Formula & Space group & System & experiment & Method & Result \\
\hline
ordered ScMn$_{2}$Si$_{0.5}$Ge$_{0.5}$C & Amm2, orthorhombic & - & - & r²SCAN & lattice constant a 6.979 Å; lattice constant b 3.539 Å; lattice constant c 10.59 Å; density 5.517 g/cm³; mean distance to the nearest neighbour 2.054 Å; shortest distance from C to its first shell of neighbours 1.797 Å \\
Na$_{2}$TlNbO$_{4}$ & I$\bar{4}$2m, tetragonal & - & - & HSE & lattice constant a 5.875 Å; lattice constant c 7.860 Å; density 4.986 g/cm³; mean distance to the nearest neighbour 2.093 Å; shortest distance from Tl to its first shell of neighbours 2.841 Å; longest distance from Tl to its first shell of neighbours 3.252 Å \\
C$_{5}$H$_{5}$NO$_{3}$ & Pnma, orthorhombic & 1 GPa & C5H5NO3 (Pnma): a = 7.254, b = 6.47, c = 12.273 Å (293 K, diffraction, on the paper's own axes) & r2SCAN+D3(BJ) & lattice constant a 7.145 Å; lattice constant b 5.936 Å; lattice constant c 11.87 Å; density 1.677 g/cm³; mean distance to the nearest neighbour 1.164 Å; shortest distance from C to its first shell of neighbours 1.081 Å \\
Hg2InAlCl4 & Cm & - & - & GGA-PBEsol & lattice constant a 6.042 Å; lattice constant b 12.84 Å; lattice constant c 6.261 Å; density 4.731 g/cm³; mean distance to the nearest neighbour 2.495 Å; β of the conventional cell 98.24 ° \\
Cs2HI & P4/mbm & - & - & r²SCAN & lattice constant a 8.892 Å; lattice constant c 4.360 Å; density 3.793 g/cm³; mean distance to the nearest neighbour 3.307 Å; shortest distance from H to its first shell of neighbours 3.096 Å; longest distance from H to its first shell of neighbours 3.096 Å \\
ordered Ga$_{2.5}$Al$_{0.5}$NAs$_{2}$ & Cm, monoclinic & [001] axis strained uniaxially by +1.5% & - & r²SCAN & lattice constant a 15.87 Å; lattice constant b 3.748 Å; lattice constant c 7.692 Å; density 5.259 g/cm³; mean distance to the nearest neighbour 2.171 Å; shortest distance from As to its first shell of neighbours 2.379 Å \\
ZrS2 & P63mc & -1% biaxial strain in the (0001) plane & unstrained ZrS2 (P-3m1): density = 3.82 g/cm³ (pycnometry) & HSE06+D3 & lattice constant a 3.626 Å; lattice constant c 12.19 Å; density 3.718 g/cm³; mean distance to the nearest neighbour 2.548 Å; shortest distance from Zr to its first shell of neighbours 2.548 Å; longest distance from Zr to its first shell of neighbours 2.549 Å \\
ordered In$_{0.75}$Ga$_{0.25}$Te$_{0.25}$Se$_{0.5}$S$_{0.25}$ & Pm, monoclinic & - & - & HSE06+D3 & lattice constant a 6.911 Å; lattice constant b 4.008 Å; lattice constant c 8.866 Å; density 5.122 g/cm³; mean distance to the nearest neighbour 2.549 Å \\
ordered Cd$_{0.25}$Zn$_{0.75}$S$_{0.5}$Te$_{0.5}$ & R3m, rhombohedral & - & - & r²SCAN & lattice constant a 4.130 Å; lattice constant c 41.13 Å; density 5.147 g/cm³; mean distance to the nearest neighbour 2.465 Å \\
LaCuSb$_{2}$O$_{7}$Cl & P4/mmm, tetragonal & 6 GPa & - & r²SCAN & lattice constant a 3.807 Å; lattice constant c 11.72 Å; density 5.801 g/cm³; mean distance to the nearest neighbour 2.035 Å; shortest distance from La to its first shell of neighbours 2.585 Å; longest distance from La to its first shell of neighbours 2.692 Å \\
K$_{2}$LaNb$_{5}$O$_{15}$ & P4/mbm, tetragonal & -2.4% (001) biaxial strain & - & r²SCAN & lattice constant a 12.32 Å; lattice constant c 3.957 Å; density 5.095 g/cm³; mean distance to the nearest neighbour 2.038 Å; shortest distance from O to its first shell of neighbours 1.881 Å; longest distance from O to its first shell of neighbours 2.000 Å \\
MnZrO$_{3}$ & R3c, rhombohedral & +1.5% (0001) biaxial strain & - & r²SCAN & lattice constant a 5.473 Å; lattice constant c 14.24 Å; density 5.237 g/cm³; mean distance to the nearest neighbour 2.075 Å; shortest distance from Mn to its first shell of neighbours 2.124 Å; longest distance from Mn to its first shell of neighbours 2.345 Å \\
TiAu$_{4}$ & I4/m, tetragonal & - & a = 6.46, c = 3.975 Å (D1a) & r²SCAN & lattice constant a 6.525 Å; lattice constant c 3.981 Å; density 16.37 g/cm³; mean distance to the nearest neighbour 2.809 Å \\
IrLiSe2 & P-3m1 & at 4 gigapascals & - & GGA-PBEsol & lattice constant a 3.779 Å; density 8.876 g/cm³; mean distance to the nearest neighbour 2.532 Å; mean distance from the Ir site to its 8 nearest neighbours 2.546 Å \\
AlPO4 & P6422 & +1% biaxial strain in the (0001) plane & unstrained AlPO4 (berlinite, P3121): density = 2.56 g/cm³; unstrained AlPO4 (high-quartz, P6422): a = 5.029, c = 11.05 Å (high-temperature form) & r²SCAN & lattice constant a 5.166 Å; lattice constant c 11.12 Å; density 2.365 g/cm³; mean distance to the nearest neighbour 1.556 Å; shortest distance from Al to its first shell of neighbours 1.733 Å; longest distance from Al to its first shell of neighbours 1.733 Å \\
CrTi$_{2}$HfC$_{2}$N$_{2}$ & Cm, monoclinic & ordered Cm structure with 29% unlike-atom pairs & - & r²SCAN & lattice constant a 10.10 Å; lattice constant b 3.093 Å; lattice constant c 10.68 Å; density 7.647 g/cm³; mean distance to the nearest neighbour 2.110 Å; β of the conventional cell 100.0 ° \\
RbTiBr$_{3}$ & P6$_{3}$/mmc, hexagonal & - & a = 7.527, c = 6.316 Å (experimental cell quoted from ICSD 154257) & GGA-PBEsol & lattice constant a 7.562 Å; lattice constant c 5.776 Å; density 4.331 g/cm³; mean distance to the nearest neighbour 2.826 Å; shortest distance from Rb to its first shell of neighbours 3.611 Å; longest distance from Rb to its first shell of neighbours 3.781 Å \\
TiNb$_{5}$NiPt & Pmm2, orthorhombic & - & - & r²SCAN & lattice constant a 5.095 Å; lattice constant b 5.114 Å; lattice constant c 5.087 Å; density 9.599 g/cm³; mean distance to the nearest neighbour 2.599 Å; shortest distance from Pt to its first shell of neighbours 2.820 Å \\
L12 Au$_{3}$Cu & - & - & a = 3.985 Å (cP4) & r²SCAN & lattice constant a 4.011 Å; density 16.84 g/cm³; mean distance to the nearest neighbour 2.836 Å; shortest distance from Au to another atom 2.836 Å \\
MoNbAs3 & C2/m & -0.8% biaxial strain in the (100) plane & - & r²SCAN & lattice constant a 13.90 Å; lattice constant b 3.277 Å; lattice constant c 9.968 Å; density 7.517 g/cm³; mean distance to the nearest neighbour 2.522 Å; shortest distance from Mo to its first shell of neighbours 2.502 Å \\
HfSe$_{3}$ & P2$_{1}$/m, monoclinic & - & a = 5.379 Å (295 K, powder X-ray diffraction, on the paper's own axes) & HSE06+D3 & lattice constant a 5.367 Å; lattice constant b 3.709 Å; lattice constant c 9.605 Å; density 7.275 g/cm³; mean distance to the nearest neighbour 2.520 Å; β of the conventional cell 97.34 ° \\
Ni$_{2}$Co$_{3}$Ru$_{5}$ & Amm2, orthorhombic & ordered Amm2 structure with 60% unlike-atom pairs & - & GGA-PBEsol & lattice constant a 3.621 Å; lattice constant b 3.628 Å; lattice constant c 18.06 Å; density 11.19 g/cm³; mean distance to the nearest neighbour 2.523 Å \\
In5PAs4 & Imm2 & +2.25% biaxial strain in the (100) plane & - & r²SCAN & lattice constant a 4.234 Å; lattice constant b 21.94 Å; lattice constant c 6.199 Å; density 5.218 g/cm³; mean distance to the nearest neighbour 2.633 Å; shortest distance from P to its first shell of neighbours 2.598 Å \\
ordered Mg$_{0.2}$Zn$_{0.8}$Se$_{0.4}$Te$_{0.6}$ & R3m, rhombohedral & [11$\bar{2}$0] axis strained uniaxially by +2% & - & r²SCAN & lattice constant a 4.233 Å; lattice constant c 52.09 Å; density 5.025 g/cm³; mean distance to the nearest neighbour 2.558 Å; shortest distance from Se to its first shell of neighbours 2.454 Å; longest distance from Se to its first shell of neighbours 2.568 Å \\
Ta$_{2}$Al$_{3}$ & Cmcm, orthorhombic & - & - & r²SCAN & lattice constant a 2.814 Å; lattice constant b 25.90 Å; lattice constant c 4.458 Å; density 9.055 g/cm³; mean distance to the nearest neighbour 2.647 Å; shortest distance from Ta to its first shell of neighbours 2.730 Å \\
CsHgNO$_{3}$Cl$_{2}$ & P6$_{3}$/mmc, hexagonal & - & - & r²SCAN & lattice constant a 5.936 Å; lattice constant c 11.42 Å; density 4.446 g/cm³; mean distance to the nearest neighbour 1.934 Å \\
Ti$_{2}$CrPt$_{9}$ & P4/mmm, tetragonal & -2% (110) biaxial strain & - & GGA-PBEsol & lattice constant a 3.885 Å; lattice constant c 11.44 Å; density 18.32 g/cm³; mean distance to the nearest neighbour 2.688 Å; shortest distance from Pt to its first shell of neighbours 2.681 Å; longest distance from Pt to its first shell of neighbours 2.800 Å \\
LaNiO$_{3}$ & Imma, orthorhombic & -3% (001) biaxial strain & unstrained LaNiO3 (rhombohedral, R-3c): density = 7.219 g/cm³ & r²SCAN & lattice constant a 5.217 Å; lattice constant b 7.350 Å; lattice constant c 5.619 Å; density 7.570 g/cm³; mean distance to the nearest neighbour 2.007 Å; shortest distance from Ni to its first shell of neighbours 1.871 Å \\
Sr$_{2}$ZnPAs & Cmc2$_{1}$, orthorhombic & - & - & GGA-PBEsol & lattice constant a 4.221 Å; lattice constant b 16.00 Å; lattice constant c 7.542 Å; density 4.520 g/cm³; mean distance to the nearest neighbour 2.703 Å \\
Ag$_{2}$AsOF$_{5}$ & Imm2, orthorhombic & - & - & HSE & lattice constant a 6.350 Å; lattice constant b 7.846 Å; lattice constant c 6.478 Å; density 4.133 g/cm³; mean distance to the nearest neighbour 1.856 Å; shortest distance from F to its first shell of neighbours 1.767 Å \\
Sn$_{2}$Si$_{4}$C$_{5}$Ge & Pmm2, orthorhombic & - & - & r²SCAN & lattice constant a 3.351 Å; lattice constant b 10.21 Å; lattice constant c 4.745 Å; density 4.934 g/cm³; mean distance to the nearest neighbour 1.990 Å; shortest distance from Ge to its first shell of neighbours 2.227 Å \\
BiAs$_{2}$InSe$_{2}$Te$_{4}$ & Pm, monoclinic & -3% (001) biaxial strain & - & r2SCAN+rVV10 & lattice constant a 7.120 Å; lattice constant b 3.971 Å; lattice constant c 20.33 Å; density 6.663 g/cm³; mean distance to the nearest neighbour 2.759 Å; shortest distance from Bi to its first shell of neighbours 2.799 Å \\